Calculated properties

When 4H-GaSe is calculated with DFT-LDA, the volume is 23.7 Å³/atom. As measured, GaSe (P63mc) has a volume of 24.41 Å³/atom (diffraction). We ran PET-OMat-S (machine-learned potential) on MgCoO$_{2}$ (space group No. 26) (remark: not the ground state) and found that its volume is 12.3 Å³/atom. When PtNiCu2 (space group C2/m) (at 4.5 GPa) is calculated with PET-OMat-S (machine-learned potential), the volume is 12.3 Å³/atom. We ran DFT (PBE) on Sr$_{2}$ScNbO$_{6}$ (space group No. 123) and found that its volume is 13.7 Å³/atom. We ran EAM (force field) on ordered W$_{0.25}$Mo$_{0.75}$ (space group No. 65) (-4.5% [010] uniaxial strain) and found that its volume is 15.5 Å³/atom. We ran SevenNet-l3i5 (machine-learned potential) on Cr$_{2}$SiO$_{4}$ (space group No. 70) (-1.5% [001] uniaxial strain) and found that its volume is 11.5 Å³/atom. As measured, unstrained Cr2SiO4 (Fddd) has a volume of 10.89 Å³/atom (diffraction). When Si$_{4}$GeC$_{3}$ (space group No. 215) (biaxially strained by -1% in the (001) plane) is calculated with DFT (PBE), the volume is 12.7 Å³/atom. When MnCo$_{4}$Ni$_{3}$ (space group No. 115) (biaxially strained by -3% in the (100) plane) is calculated with DFT (PBEsol), the volume is 10.3 Å³/atom. We ran PET-OMat-S (machine-learned potential) on Al$_{6}$InN$_{7}$ (space group No. 166) and found that its volume is 9.0 Å³/atom. We ran SevenNet-l3i5+D3(BJ) (machine-learned potential) on ordered SnS$_{1.75}$Se$_{0.25}$ (space group No. 8) (biaxially strained by +1.5% in the (100) plane) and found that its volume is 23.4 Å³/atom. When LaTaO$_{4}$ (space group No. 115) is calculated with DFT (PBEsol), the volume is 12.3 Å³/atom. Experiment gives LaTaO4 (Cmc21) a volume of 13.72 Å³/atom (diffraction). We ran MACE-MPA-0+D3(BJ) (machine-learned potential) on Ba2ZrTiO6 (space group P4/mmm) (-1% biaxial strain in the (001) plane) and found that its volume is 13.8 Å³/atom. We ran DFT (r2SCAN) on NiAs-type PtSb (space group No. 194) (biaxially strained by +1% in the (0001) plane) and found that its volume is 21.1 Å³/atom. When unstrained PtSb (P63/mmc) is measured, the volume is 20.10 Å³/atom (diffraction). When VNb$_{3}$N$_{4}$ (space group No. 166) (under 16 GPa pressure) is calculated with DFT (PBE), the volume is 9.8 Å³/atom. When zincblende AlAs (under 2 GPa pressure) is calculated with DFT-LDA, the volume is 21.8 Å³/atom. In the lab, AlAs (F-43m) at ambient pressure shows a volume of 22.67 Å³/atom (diffraction). When Ag2CdIn2S5 (space group P3m1) is calculated with PBE+D3(BJ), the volume is 25.5 Å³/atom. We ran SevenNet-l3i5+D3(BJ) (machine-learned potential) on In6TeSSe4 (space group Cm, No. 8) (-1.2% biaxial strain parallel to (001)) and found that its volume is 27.1 Å³/atom. We ran PET-MAD-S 1.6 (machine-learned potential) on ordered In$_{0.75}$Ga$_{0.25}$P$_{0.5}$As$_{0.5}$ (space group No. 115) and found that its volume is 25.6 Å³/atom. When KSc$_{3}$VP$_{4}$ (space group No. 215) (biaxially strained by -1.2% in the (001) plane) is calculated with DFT-LDA, the volume is 25.5 Å³/atom. When ordered Hf$_{0.5}$Zr$_{0.5}$O$_{2}$ (space group No. 115) (under 3 GPa pressure) is calculated with DFT (PBEsol), the volume is 10.8 Å³/atom. When GeSiCSn (space group No. 156) is calculated with PET-MAD-S 1.6 (machine-learned potential), the volume is 18.4 Å³/atom. When AgNaO (space group No. 123) (under 2.5 GPa pressure) is calculated with DFT (r2SCAN), the volume is 14.7 Å³/atom. In the lab, AgNaO (I-4m2) at ambient pressure shows a volume of 17.37 Å³/atom (diffraction). When PdNa2I6 (space group I4/mmm) is calculated with DFT (PBEsol), the volume is 34.5 Å³/atom. We ran DFT (PBEsol) on Ga$_{2}$AlP$_{3}$ (space group No. 156) (-1% [0001] uniaxial strain) and found that its volume is 20.1 Å³/atom. We ran revTPSS on ordered CsInBr$_{1.5}$Cl$_{1.5}$ (space group No. 42) and found that its volume is 36.3 Å³/atom. We ran r²SCAN+rVV10 on ordered Cd$_{0.8}$Hg$_{0.2}$S (space group No. 44) (biaxially strained by +2% in the (001) plane) and found that its volume is 25.3 Å³/atom. When KAgBr$_{2}$ (space group No. 164) (biaxially strained by +1.5% in the (0001) plane) is calculated with PBE+D3(BJ), the volume is 29.1 Å³/atom. When Mn2AsBr (space group P3m1, No. 156) (under 1 GPa pressure) is calculated with DFT-LDA, the volume is 19.9 Å³/atom. We ran PET-OMat-S (machine-learned potential) on MnFeNi$_{6}$ (space group No. 123) (biaxially strained by -1.2% in the (110) plane) and found that its volume is 11.0 Å³/atom. We ran rigid-ion Morse (force field) on ordered Zr$_{0.5}$Ti$_{0.5}$O$_{2}$ (space group No. 51) (biaxially strained by -4.5% in the (001) plane) and found that its volume is 12.5 Å³/atom. We ran DFT (PBE) on ordered Ge$_{1.5}$Si$_{1.5}$N$_{4}$ (space group No. 146) (biaxially strained by -0.5% in the (0001) plane) and found that its volume is 10.6 Å³/atom. When SbGa$_{2}$AlN$_{4}$ (space group No. 6) is calculated with PET-MAD-S 1.6 (machine-learned potential), the volume is 12.5 Å³/atom.